DFT results

- YKS2 (R-3m, #166), -1% biaxial strain in the (11-20) plane: r2SCAN volume 25.5 Å³/atom [observed: unstrained YKS2 (R-3m): volume 25.54 Å³/atom (293 K, diffraction)]
- Cd2ZnS3 (Cmc2_1, #36): HSE06 calculated smallest direct gap 2.537 eV
- RuSnGe (F-43m, #216): revTPSS volume 18.7 Å³/atom
- Ta2Cu2In (I4/mmm): r2SCAN density of states within about 0.2 eV of the Fermi level 0.897 states/eV per atom, Drude plasma energy (mean over directions) 4.992 eV, Drude plasma energy (in the basal plane) 5.382 eV, Drude plasma energy (along c) 4.104 eV, resistivity times mean free path, ρλ (mean over directions) 9.041 10⁻¹⁶ Ω m², resistivity times mean free path, ρλ (in the basal plane) 8.215 10⁻¹⁶ Ω m²
- VNbMgO2F8 (Cm, #8), +3.6% uniaxial strain along [100]: HSE06+D3(BJ) calculated smallest direct gap 4.808 eV, energy relative to the unstrained cell 2.742 meV/atom, uniaxial stress, positive in tension 1.640 GPa
- Ga3AlPN3 (Pm), -1.6% uniaxial strain along [100]: BLYP (remark: doubtful: the gap is so narrow that the bands may be crossed or inverted) calculated band gap 0.10 eV
- Sr3AsClBr2 (P4/mmm, #123): LAK hole mass (harmonic mean over directions) 0.448 m_e
- GaW4Ge (P4/mmm, #123): rSCAN density of states within about 0.2 eV of the Fermi level 0.743 states/eV per atom